First-principles data

formula & symmetry & system & theory & result & lab value \\
\hline
InGaP2 & Cm & +0.5% biaxial strain in the (001) plane & DFT (PBEsol) & lattice constant a 13.33 Å; lattice constant b 4.010 Å; lattice constant c 11.30 Å; density 4.499 g/cm³; mean distance to the nearest neighbour 2.403 Å; shortest distance from In to its first shell of neighbours 2.511 Å & - \\
HgNiAs2O7 & C2/c & - & PBE+U & lattice constant a 15.15 Å; lattice constant b 4.903 Å; lattice constant c 9.040 Å; β of the conventional cell 99.40 ° & - \\
orthorhombic YNi5Sn & No. 62 & - & DFT (PBE) & lattice constant a 8.046 Å; lattice constant b 4.858 Å; lattice constant c 10.22 Å & - \\
monoclinic Cd5ZnS5Se & No. 3 & uniaxially strained by +3% along [001] & r2SCAN meta-GGA & lattice constant a 5.788 Å; lattice constant b 5.755 Å; lattice constant c 9.500 Å; density 4.793 g/cm³; mean distance to the nearest neighbour 2.479 Å; shortest distance from Zn to its first shell of neighbours 2.361 Å & - \\
monoclinic CoNi2Cu3 & No. 8 & - & DFT (PBEsol) & lattice constant a 6.722 Å; lattice constant b 4.068 Å; lattice constant c 4.809 Å; density 9.291 g/cm³; mean distance to the nearest neighbour 2.397 Å; β of the conventional cell 94.03 ° & - \\
monoclinic ordered In0.5Ga0.5N & No. 8 & - & DFT (PBEsol) & lattice constant a 5.822 Å; lattice constant b 10.07 Å; lattice constant c 5.429 Å; density 6.651 g/cm³; mean distance to the nearest neighbour 1.996 Å; β of the conventional cell 90.00 ° & - \\
monoclinic AlNbP2Cl2 & No. 10 & - & DFT (PBEsol) & lattice constant a 5.284 Å; lattice constant b 3.285 Å; lattice constant c 6.603 Å; density 3.837 g/cm³; mean distance to the nearest neighbour 2.319 Å; β of the conventional cell 107.4 ° & - \\
rhombohedral CaLa2FeO6 & No. 148 & uniaxially strained by -0.5% along [0001] & DFT (PBEsol) & lattice constant a 5.773 Å; lattice constant c 13.15 Å; density 6.163 g/cm³; mean distance to the nearest neighbour 2.025 Å; shortest distance from Fe to its first shell of neighbours 1.890 Å; longest distance from Fe to its first shell of neighbours 1.890 Å & - \\
orthorhombic ordered Hf0.5Ti0.5Si2 & No. 22 & - & DFT (PBE) & lattice constant a 4.941 Å; lattice constant b 8.471 Å; lattice constant c 8.752 Å; density 6.142 g/cm³; mean distance to the nearest neighbour 2.594 Å & - \\
monoclinic GeSi2 & No. 15 & - & DFT (PBE) & lattice constant a 11.75 Å; lattice constant b 6.787 Å; lattice constant c 7.569 Å; density 3.314 g/cm³; mean distance to the nearest neighbour 2.380 Å; β of the conventional cell 121.2 ° & - \\
monoclinic YCl3 & No. 12 & - & PBE+D3(BJ) & lattice constant a 6.841 Å; lattice constant b 11.80 Å; lattice constant c 6.347 Å; density 2.712 g/cm³; mean distance to the nearest neighbour 2.638 Å; β of the conventional cell 111.0 ° & a = 6.92, b = 11.94, c = 6.44 Å (diffraction, on the paper's own axes), density 2.61 g/cm³ (monoclinic, 298 K, X-ray density) \\
rhombohedral BiGaSe2Te & No. 160 & - & PBE+D3(BJ) & lattice constant a 3.977 Å; lattice constant c 28.50 Å; density 7.201 g/cm³; mean distance to the nearest neighbour 2.796 Å & - \\
beta-TaRu & - & - & DFT (PBE) & lattice constant a 3.173 Å; density 14.66 g/cm³; mean distance to the nearest neighbour 2.748 Å & a = 3.187 Å (diffraction); TaRu (L1_0, P4/mmm): density 14.83 g/cm³ \\
tetragonal Sc2AgCuCl8 & No. 81 & - & DFT (PBEsol) & lattice constant a 5.572 Å; lattice constant c 10.60 Å; density 2.751 g/cm³; mean distance to the nearest neighbour 2.328 Å & - \\
TaSnS4 & - & 2D slab & DFT (PBEsol) & lattice constant a 3.504 Å; lattice constant b 6.431 Å; mean distance to the nearest neighbour 2.477 Å; height between the outermost atoms 2.876 Å; shortest distance from Ta to its first shell of neighbours 2.445 Å; longest distance from Ta to its first shell of neighbours 2.473 Å & - \\
GeSe & - & 2D slab, +0.75% uniaxial strain along the shortest lattice vector & DFT (PBEsol) & lattice constant a 3.971 Å; lattice constant b 4.044 Å; mean distance to the nearest neighbour 2.502 Å; height between the outermost atoms 2.650 Å; shortest distance from Se to its first shell of neighbours 2.502 Å; longest distance from Se to its first shell of neighbours 2.678 Å & - \\
BaMn2As2 & I4/mmm & - & DFT (PBEsol) & lattice constant a 4.004 Å; lattice constant c 13.02 Å; density 6.317 g/cm³; mean distance to the nearest neighbour 2.633 Å; shortest distance from As to its first shell of neighbours 2.446 Å; longest distance from As to its first shell of neighbours 2.446 Å & a = 4.169, c = 13.473 Å (tetragonal ThCr2Si2-type, single crystal, 293 K, single-crystal x-ray diffraction) \\
tetragonal HfTa2Fe & No. 123 & - & DFT-LDA & lattice constant a 3.035 Å; lattice constant c 7.014 Å; density 15.33 g/cm³; mean distance to the nearest neighbour 2.693 Å & - \\
Pb2SSe & R-3m & - & DFT (PBEsol) & lattice constant a 4.243 Å; lattice constant c 83.14 Å; density 8.078 g/cm³; mean distance to the nearest neighbour 2.994 Å & - \\
monoclinic Ce2Pt2CdPb & No. 8 & +1.5% isotropic strain within the (001) plane & DFT (PBE) & lattice constant a 12.50 Å; lattice constant b 4.602 Å; lattice constant c 5.332 Å; density 10.86 g/cm³; mean distance to the nearest neighbour 2.841 Å; shortest distance from Ce to its first shell of neighbours 2.796 Å & - \\
tetragonal Na2Mn2PAs & No. 99 & - & DFT (PBE) & lattice constant a 4.040 Å; lattice constant c 6.985 Å; density 3.813 g/cm³; mean distance to the nearest neighbour 2.644 Å & - \\
GeSb2Se4 & - & 2D slab & rev-vdW-DF2 & lattice constant a 3.988 Å; mean distance to the nearest neighbour 2.784 Å; height between the outermost atoms 10.53 Å; shortest distance from Sb to its first shell of neighbours 2.796 Å; longest distance from Sb to its first shell of neighbours 2.999 Å & - \\
CuPt-type In0.5Ga0.5As & - & -0.5% isotropic strain within the (0001) plane & DFT (PBE) & lattice constant a 4.202 Å; lattice constant c 20.79 Å; density 5.238 g/cm³; mean distance to the nearest neighbour 2.535 Å; shortest distance from In to its first shell of neighbours 2.621 Å; longest distance from In to its first shell of neighbours 2.675 Å & - \\
monoclinic Cd3SeTe2 & No. 5 & -1.5% isotropic strain within the (001) plane & DFT (PBEsol) & lattice constant a 7.430 Å; lattice constant b 4.429 Å; lattice constant c 10.24 Å; density 6.619 g/cm³; mean distance to the nearest neighbour 2.737 Å; shortest distance from Te to its first shell of neighbours 2.801 Å & - \\
orthorhombic NdNi2Ga & No. 62 & - & DFT (PBE) & lattice constant a 7.324 Å; lattice constant b 6.509 Å; lattice constant c 5.733 Å & - \\
tetragonal FeCo6Pt7 & No. 123 & pressure: 5 GPa & DFT (PBE) & lattice constant a 2.682 Å; lattice constant c 25.91 Å; density 15.81 g/cm³; mean distance to the nearest neighbour 2.648 Å; shortest distance from Pt to its first shell of neighbours 2.644 Å; longest distance from Pt to its first shell of neighbours 2.682 Å & - \\
α-CsPbI3 & No. 221 & pressure: 2 GPa & DFT (PBE) & lattice constant a 6.181 Å; density 5.070 g/cm³; mean distance to the nearest neighbour 3.346 Å; shortest distance from I to its first shell of neighbours 3.090 Å; longest distance from I to its first shell of neighbours 3.090 Å; change in volume -9.869 % & CsPbI3 (cubic perovskite, Pm-3m) at ambient pressure: a = 6.289 Å \\
rhombohedral ScInGa2O6 & No. 146 & - & DFT (PBEsol) & lattice constant a 5.193 Å; lattice constant c 14.04 Å; density 6.008 g/cm³; mean distance to the nearest neighbour 1.977 Å & - \\
cubic Mn3SnC & No. 221 & - & DFT (PBEsol) & lattice constant a 3.842 Å; density 8.655 g/cm³; mean distance to the nearest neighbour 2.080 Å & a = 3.989 Å (cubic antiperovskite, powder, 300 K, x-ray diffraction) \\
ErGd2Rh13C2 & P6/mmm & - & PBE+U & lattice constant a 5.315 Å; lattice constant c 11.64 Å & - \\
Ga3AlO6 & Cm & -0.8% biaxial strain in the (001) plane & DFT (PBEsol) & lattice constant a 12.10 Å; lattice constant b 3.001 Å; lattice constant c 5.795 Å; density 5.392 g/cm³; mean distance to the nearest neighbour 1.833 Å; shortest distance from Ga to its first shell of neighbours 1.822 Å & - \\
monoclinic W3MoSe2Te6 & No. 6 & - & r2SCAN+D3(BJ) & lattice constant a 6.197 Å; lattice constant b 3.437 Å; lattice constant c 14.13 Å; density 8.672 g/cm³; mean distance to the nearest neighbour 2.671 Å; β of the conventional cell 91.02 ° & - \\